Computed values

Task: estimate the r2SCAN+rVV10 result for AcTe (#225).
Answer: magnetization M 0.00 μB per atom

Task: estimate the r²SCAN result for MoB2P4 (#186).
Answer: cell volume per atom 13.6 Å3/atom

Q: What does r²SCAN give for GdIrSb (Pnma)?
A: The mass density is 12.09 g cm⁻³, the decomposition energy (negative if stable) is -11 meV atom⁻¹, the cohesive energy of the solid is 5.53 eV atom⁻¹ and the DOS at E_F is 0.41 per eV per atom.

Task: estimate the r2SCAN+rVV10 result for Ge3O5F2 (#71).
Answer: cell volume per atom 10.2 Å3/atom

Q: What does Quantum ESPRESSO (ultrasoft) give for the stack of ruthenium substrate, Co2 film and Rh1 capping layer at a strain of +0.5%?
A: The WF is 5.13 eV.

Q: What does r2SCAN+rVV10 give for the BaLaRh2Si2 (010) surface (#51) (remark: perhaps lowered by a distortion)?
A: The γ_surf is 0.24 J/m².

Q: What does r²SCAN give for Rh4Ga3Ge (#229)?
A: The cell volume per atom is 13.7 Å3/atom.

Task: estimate the HSE (25% exact exchange in Si, 33% in Ge) defect energies with mass action result for Ge, doped with 10^20.15 cm⁻³ Ga, grown at 520 °C with 10^−1 bar of hydrogen, annealed at 300 °C (remark: an upper limit).
Answer: log10 of the compensating charge concentration in cm⁻³ 12

Task: estimate the PBE result for RbPt2Ge2 (#139).
Answer: heat of formation -0.43 eV atom⁻¹

Q: What does r²SCAN give for LaRhSb (#62)?
A: The cell volume per atom is 23.5 Å3/atom.

Q: What does r2SCAN+rVV10 give for LiY2Ru (#123)?
A: The mass density is 5.04 g cm⁻³, the decomposition energy (negative if stable) is 22 meV atom⁻¹, the cohesive energy of the solid is 4.46 eV atom⁻¹ and the DOS at E_F is 0.56 per eV per atom.

Q: What does PBE give for F–Si(O)(O)–S–Si–OH dimers at +0.5% strain?
A: The E_strain + E_steric is 0.61 eV per dimer and the IE is 5.20 eV.

Q: What does VASP (PBEsol) give for Si:B ([B] = 10^20.4 cm⁻³) grown at 1000 °C?
A: The log₁₀ of the valence-band hole concentration in cm⁻³ is 20.40, the acceptor energy level is 0.0263 eV, the log10 of the compensating charge concentration in cm⁻³ is 12.62 and the thermodynamic supersaturation is 0.192 eV.

Q: What does VASP (PBEsol) give for +0.53%-strained InP with Cd doping of 1×10¹⁵ cm⁻³ (remark: the next with an even envelope)?
A: The splitting ΔE to the next level is 21.8 meV.

Task: estimate the HSE06 result for LiBiCr2O8 (#146).
Answer: calculated electronic band gap 3.10 eV

When ZrNi3 (P63/mmc) is measured, the volume is 13.27 Å³/atom (diffraction).
Task: estimate the r²SCAN result for D019 ZrNi3 (#194).
Answer: cell volume per atom 12.8 Å3/atom

Task: estimate the r2SCAN+rVV10 result for the Na3TaI2F6 (01-12) surface (#147).
Answer: γ_surf 0.19 J/m²

Task: estimate the learned potential, on a structure that it relaxed and DFT didn't result for the MoIr3 (0001) surface (#194).
Answer: E_ads(N) (MLIP relaxation and energy) -0.31 eV, E_ads(O) (MLIP relaxation and energy) 0.04 eV and adsorption energy of N relative to that of O from a machine-learned potential (structures relaxed with the same potential) -0.35 eV

Q: What does r2SCAN+rVV10 give for Pd2Pb2Ge (#36)?
A: The mass density is 10.98 g cm⁻³, the decomposition energy (negative if stable) is 34 meV atom⁻¹, the cohesive energy of the solid is 4.12 eV atom⁻¹ and the DOS at E_F is 0.39 per eV per atom.

Task: estimate the r²SCAN result for AgTi2TaS6 (R-3).
Answer: cell volume per atom 19.7 Å3/atom

Q: What does r2SCAN+rVV10 give for the Ca3Ir4Ge4 (211) surface (#217)?
A: The γ_surf is 1.55 J/m².

Task: estimate the r2SCAN+rVV10 result for Tl2BrF (R-3m).
Answer: magnetization M 0.00 μB per atom

Q: What does r2SCAN+rVV10 give for Na2Sc4Pd5 (#139)?
A: The bulk modulus B is 41 GPa, the G-modulus is 20 GPa and the E-modulus is 52 GPa.

Q: What does r2SCAN+rVV10 give for Na4Pd9Pb3 (#221)?
A: The heat of formation is -0.19 eV atom⁻¹.